First-principles data

## cubic lithia (Li2O) (Fm-3m)
r²SCAN0 results
bulk modulus: 93 GPa
measured: bulk modulus = 90 GPa (anti-fluorite)

## wolframite-type magnesium tungsten oxide
revPBE results
bulk modulus: 121 GPa
measured: bulk modulus = 160 GPa (wolframite, powder, high-pressure x-ray diffraction)

## C15 HfV2 (Fd-3m)
vdW-DF3-opt2 results
bulk modulus: 153 GPa
measured: bulk modulus = 117 GPa (sound velocity)

## geikielite (magnesium metatitanate)
GGA-PBE results
bulk modulus: 160 GPa
measured: bulk modulus = 161 GPa (single crystal, high-pressure single-crystal X-ray diffraction)

## alpha-boron suboxide
r²SCAN0 results
bulk modulus: 247 GPa
measured: bulk modulus = 230 GPa (polycrystal)

## CsH2PO4 (P21/m)
optB86b-vdW, Reuss's bound, as under hydrostatic pressure results
bulk modulus: 24 GPa

## cubic copper (Cu) (Fm-3m)
vdW-DF2 results
bulk modulus: 102 GPa
measured: bulk modulus = 137 GPa (fcc)

## hcp Ru (P63/mmc)
BLYP results
bulk modulus: 271 GPa
measured: bulk modulus = 319.1 GPa (hcp, powder, 300 K, XRD compression curve to 151 GPa)

## NaI (Fm-3m)
GGA-PBEsol results
bulk modulus: 17 GPa
measured: bulk modulus = 15 GPa (cubic, polycrystal, 293 K)

## half-Heusler PdErSb
r²SCAN results
bulk modulus: 100 GPa

## chromium germanium carbide MAX phase (P6_3/mmc)
PBE+D3 results
bulk modulus: 204 GPa
measured: bulk modulus = 169 GPa (anvil cell compression)

## orthorhombic bismuth zinc oxyborate (Bi2ZnB2O7) (Pba2)
r²SCANh results
bulk modulus: 104 GPa

## rhombohedral Sb (R-3m)
r²SCANh, Reuss's bound, as under hydrostatic pressure results
bulk modulus: 29 GPa
measured: bulk modulus = 38.3 GPa (298 K)

## CaFeSi2O6 (C2/c)
r²SCAN0 results
bulk modulus: 122 GPa
measured: bulk modulus = 118 GPa (single crystal, single-crystal X-ray P-V data to 9.97 GPa)

## monoclinic manganese metasilicate (MnSiO3) (P2_1/c)
r²SCAN, Reuss's bound, as under hydrostatic pressure results
bulk modulus: 82 GPa
measured: bulk modulus = 102 GPa (clinopyroxene P21/c)

## rock-salt KCl (Fm-3m)
PBEsol, Reuss's bound at 300 K, on the crystal relaxed again in that results
bulk modulus: 16 GPa
measured: bulk modulus = 17.4 GPa (NaCl structure, 298 K, adiabatic)

## monoclinic lead chromate (PbCrO4) (P2_1/c)
PBE0, Reuss's bound, as under hydrostatic pressure results
bulk modulus: 32 GPa
measured: bulk modulus = 57 GPa (powder, 295 K, X-ray diffraction in a diamond cell)

## rhombohedral dicalcium nitride (Ca2N) (R-3m)
r²SCAN, Reuss's bound, as under hydrostatic pressure results
bulk modulus: 34 GPa
measured: bulk modulus = 48.9 GPa (powder, synchrotron XRD in a diamond anvil cell without pressure medium)

## zircon-type lutetium orthophosphate
revPBE results
bulk modulus: 127 GPa
measured: bulk modulus = 184 GPa (powder, high-pressure X-ray diffraction)

## c-boron phosphide
LAK results
bulk modulus: 167 GPa
measured: bulk modulus = 175 GPa (polycrystal, 298 K)

## AlB2-type scandium diboride
optB88-vdW results
bulk modulus: 192 GPa
measured: bulk modulus = 196 GPa (powder, high-pressure X-ray diffraction)

## cubic lanthanum hexaboride (LaB6) (Pm-3m)
HSEsol results
bulk modulus: 187 GPa
measured: bulk modulus = 170 GPa (single crystal, 200 K, ultrasonic)

## gillespite (FeBaSi4O10)
revPBE, Reuss's bound, as under hydrostatic pressure results
bulk modulus: 71 GPa
measured: bulk modulus = 62 GPa (gillespite I (tetragonal), single crystal, isothermal, static compression)

## chalcopyrite-type ZGP
PET-OMAD, Reuss's bound at 300 K, on a structure that the potential relaxed and DFT didn't results
bulk modulus: 78 GPa
measured: bulk modulus = 79 GPa (energy-dispersive x-ray diffraction in a diamond anvil cell)

## C15 Mo2Zr
r²SCAN results
bulk modulus: 196 GPa
measured: bulk modulus = 200.4 GPa (C15 Laves, polycrystal, sample with 5% Mo, corrected for porosity, ultrasonic pulse-echo)

## cubic zirconium tungstate (P2_13)
BEEF-vdW results
bulk modulus: 84 GPa
measured: bulk modulus = 72.5 GPa (cubic)

## face-centered cubic elemental silver
SCAN results
bulk modulus: 110 GPa
measured: bulk modulus = 101.2 GPa (single crystal, from literature single-crystal elastic constants)

## uvarovite garnet Cr2Ca3Si3O12
HSEsol results
bulk modulus: 169 GPa
measured: bulk modulus = 162 GPa (uvarovite, garnet, single crystal, 298 K, adiabatic)

## hexagonal lutetium manganite (LuMnO3) (P6_3cm)
BLYP results
bulk modulus: 151 GPa

## rutile-type nickel difluoride
BLYP results
bulk modulus: 102 GPa
measured: bulk modulus = 120.7 GPa (adiabatic)

## tetragonal terbium orthophosphate
MS2, Reuss's bound, as under hydrostatic pressure results
bulk modulus: 144 GPa

## spinel cadmium chromium selenide (Fd-3m)
r²SCANh results
bulk modulus: 75 GPa
measured: bulk modulus = 81 GPa (powder, 300 K, synchrotron XRD in helium)